First-principles data

Calculations on Cu₅Ni₅Y₂ [Pmmm] with DFT (r2SCAN) yield a states at the Fermi level per eV per atom of its element (Y 4d) of 0.37, a states at the Fermi level per eV per atom of its element (Ni 3d) of 0.38 and a states at the Fermi level per eV per atom of its element (Cu 3d) of 0.087.
With DFT (r2SCAN), we obtain for SnGaZn₂Sr [I4mm] an electrons per atom (filled shells, Zn 3d) of 10, a band centre from the Fermi level (filled shells, Zn 3d) of -7.59 eV, an electrons per atom (filled shells, Ga 4s) of 1.5, a band centre from the Fermi level (filled shells, Ga 4s) of -6.59 eV, an electrons per atom (filled shells, Ga 4p) of 3.2 and a band centre from the Fermi level (filled shells, Ga 4p) of -2.63 eV.
Calculations on Cs2KRhI6 [Fm-3m] with r2SCAN+rVV10 yield a mean electron effective mass of 0.59 m_e.
With DFT (r2SCAN), we obtain for La3Ag2In4 [C2/m] a net magnetic moment of 0.09 μB/atom.
With DFT (r2SCAN), we obtain for UNa₃S₄ [P2/c] an electron mass (along c) of 32 m_e.
With DFT (r2SCAN), we obtain for Ni₂Sc₅Ge [I4/mcm] a quadrupole coupling size (Ge) of 2.88 MHz and a highest NQR line (Ge) of 0.481 MHz.
Calculations on YGd₅N₆ [C2/m] with DFT (r2SCAN) yield a states at the Fermi level per eV per atom of its element (Gd 5d) of 0.014, a states at the Fermi level per eV per atom of its element (Gd 4f) of 0.003, a states at the Fermi level per eV per atom of its element (Y 4d) of 0.011 and a states at the Fermi level per eV per atom of its element (N 2p) of 0.028.
Calculations on Re₆Ac₄O₁₉ [I23] with DFT (r2SCAN) yield a nearest neighbours (Re–O) of 1.99 Å and a nearest neighbours (Ac–O) of 2.58 Å.
With DFT (r2SCAN), we obtain for YFe2Al2B [P4/mmm] a unscreened plasma energy of free electrons of 2.49 eV, a lowest plasmon of 16.12 eV, a sunlight absorbed by an opaque piece of 50 %, a daylight through a 10 nm film of 35 % and a mean interband ε2 from 800 to 2500 nm of 33.
With DFT (r2SCAN), we obtain for Ag5Au2Zn4 [C2/m] an interband ε2 (0.5 eV) of 112, an interband ε2 (0.75 eV) of 48, an interband ε2 (1 eV) of 28, an interband ε2 (1.25 eV) of 21, an interband ε2 (1.5 eV) of 10 and an interband ε2 (2 eV) of 5.4.
Calculations on orthorhombic lithium gallium sulfide with r2SCAN shifted to the HSE06 gap yield a refractive index at long wavelengths of 2.15, an electronic permittivity of 4.62, a refractive index at 589 nm of 2.22, a birefringence at long wavelengths of 0.016, a birefringence at 589 nm of 0.020 and a Abbe number of 21.
Calculations on Y₃CeS₆ [P2₁/m] with DFT (r2SCAN) yield an elastic constant (C11) of 125 GPa, an elastic constant (C12) of 37.3 GPa, an elastic constant (C13) of 54.1 GPa, an elastic constant (C22) of 128 GPa, an elastic constant (C23) of 50.7 GPa and an elastic constant (C33) of 134 GPa.
With DFT (r2SCAN), we obtain for ZrLaS₃ [Pnma] an electrons per atom (filled shells, La 5d) of 1.7, an electrons per atom (filled shells, La 4f) of 0.2, a band centre from the Fermi level (filled shells, La 4f) of -2.88 eV, an electrons per atom (filled shells, Zr 4d) of 2.8, an electrons per atom (filled shells, S 3p) of 4.6 and a band centre from the Fermi level (filled shells, S 3p) of -4.27 eV.
With DFT (r2SCAN), we obtain for FeMnW [Imma] a states at the Fermi level of 0.87 per eV per atom.
With r2SCAN+rVV10, we obtain for C14H10Li2O6 [P21/c] an elastic constant (C46) of -0.6 GPa.
With DFT (r2SCAN), we obtain for Au₃Ag₄Pt₂ [P-1] a states at Fermi level with spin-orbit coupling of 0.33 per eV per atom.
Calculations on TiNa₃CsO₄ [P-1] with DFT (r2SCAN) yield a mean electron effective mass of 0.66 m_e.
Calculations on Ga₂La₂Te [R-3m] with r2SCAN+rVV10 yield a band centre from the Fermi level (filled shells, Ga 4p) of -2.20 eV, an electrons per atom (filled shells, Te 5s) of 1.6, a band centre from the Fermi level (filled shells, Te 5s) of -11.62 eV, an electrons per atom (filled shells, Te 5p) of 4.4 and a band centre from the Fermi level (filled shells, Te 5p) of -3.37 eV.
Calculations on Mn₅Si₂ [P4₁2₁2] with DFT (r2SCAN) yield a log moment slope with log volume of 1.55 and a hydrostatic bulk modulus of 91.6 GPa.
Calculations on Zn₂Mg₆Ba [P4/mmm] with DFT (r2SCAN) yield a reflectance (450 nm) of 82 %, a reflectance (550 nm) of 74 %, a reflectance (633 nm) of 72 % and a reflectance (650 nm) of 72 %.
With DFT (r2SCAN), we obtain for InNi₂Ac₂ [Cmmm] a mean Bader basin volume (Ac) of 26.9 Å³, a mean Bader basin volume (Ni) of 19.8 Å³ and a mean Bader basin volume (In) of 34.5 Å³.
With r2SCAN+U, we obtain for NiPbNa₂F₆ [C2/m] a theoretical least direct gap of 4.56 eV and a theoretical band gap with spin-orbit coupling of 4.25 eV.
With DFT (r2SCAN), we obtain for Sc4RhPt5 [C2/m] an interband ε2 (0.5 eV) of 96, an interband ε2 (0.75 eV) of 58, an interband ε2 (1 eV) of 40, an interband ε2 (1.25 eV) of 35, an interband ε2 (1.5 eV) of 25 and an interband ε2 (2 eV) of 19.
Calculations on Tl₃KCs₄Br₈ [R-3m] with r2SCAN+rVV10 yield a field gradient Vzz (K) of 0.64 ×10²¹ V/m², a field gradient's asymmetry (K) of 0.00, a quadrupole coupling size (K) of 0.936 MHz, a highest NQR line (K) of 0.468 MHz, a field gradient Vzz (Tl) of 2.62 ×10²¹ V/m² and a field gradient's asymmetry (Tl) of 0.19.
With r2SCAN+rVV10, we obtain for ZnAgK₂Cl₅ [Cmc2₁] a volume of 24.9 Å³/atom.
Calculations on Ti6TaIn3 [P21/m] with DFT (r2SCAN) yield a nearest neighbours (Ti–Ta) of 2.75 Å, a nearest neighbours (Ti–Ti) of 2.79 Å and a nearest neighbours (Ti–In) of 2.82 Å.
Calculations on InMg₂Si [P2₁/m] with DFT (r2SCAN) yield an interband ε2 (3 eV) of 19 and an interband ε2 (5 eV) of 3.7.
With DFT (r2SCAN), we obtain for Hf₄InC₂Bi [P-6m2] a permittivity at 633 nm (ε1) of -0.94 and a permittivity at 633 nm (ε2) of 15.
As measured, I (Cmce) has a band gap of 1.3 eV. Calculations on orthorhombic elemental iodine [Cmce] with hybrid DFT (HSE06) yield a theoretical least direct gap of 1.97 eV, a theoretical band gap with spin-orbit coupling of 1.44 eV and a theoretical least direct gap with spin-orbit coupling of 1.86 eV.
Calculations on Pd₅Co [Cmmm] with DFT (r2SCAN) yield a nearest neighbours (Co–Pd) of 2.69 Å and a nearest neighbours (Pd–Pd) of 2.70 Å.
With DFT (r2SCAN), we obtain for V₃Pd₂TeS₆ [P-62m] a volume of 16.7 Å³/atom.
With r2SCAN+rVV10, we obtain for C₁₆H₁₂BrMnN₂O₃S [P-1] an electrons per atom (filled shells, Br 4p) of 5.5 and a band centre from the valence band top (filled shells, Br 4p) of -1.56 eV.